[r²SCAN+rVV10] Ca2Cl3F in Ibam, No. 72: density = 2.72 g/cm³, energy relative to competing phases = 60 meV per atom, cohesive energy = 4.67 eV atom⁻¹
[HSE06] Cu3KTe2 in C2/m, No. 12: computed energy gap = 1.11 eV
[r²SCAN+rVV10] Sc3ZnO in Pm-3m: equilibrium crystal shape (ECS) elongation = 1, equilibrium crystal shape (ECS) flatness = 1, dominant facet family's share of the equilibrium crystal shape (ECS) area = 45 %, area-weighted mean surface energy from the Wulff construction = 1.691 J/m^2, formation energy at a particle size of 5 nm = -1.329 eV atom⁻¹, degree of sphericity of the equilibrium crystal habit = 0.96
[r²SCAN+rVV10] BaPd3Sn in Imma, No. 74: modulus of elasticity in shear = 29 GPa, Young's modulus = 76 GPa
[r²SCAN+rVV10] pyrochlore Hg2O7Ru2: density = 8.98 g/cm³, energy relative to competing phases = -65 meV per atom, cohesive energy = 4.08 eV atom⁻¹
[r2SCAN] cobalt arsenide in Pnma, No. 62: V/N = 13.2 Å3/atom [lab value: volume = 13.52 Å³/atom (diffraction)]
[r2SCAN] Nb5C4N in I4/m: density = 7.83 g/cm³, energy relative to competing phases = 30 meV per atom, cohesive energy = 7.49 eV atom⁻¹, electronic density of states at the Fermi level N(E_F) = 0.37 per eV per atom
[r2SCAN] Au2Sc2Sn in P4/mbm, No. 127, (110) face: γ_surf = 1.25 J/m^2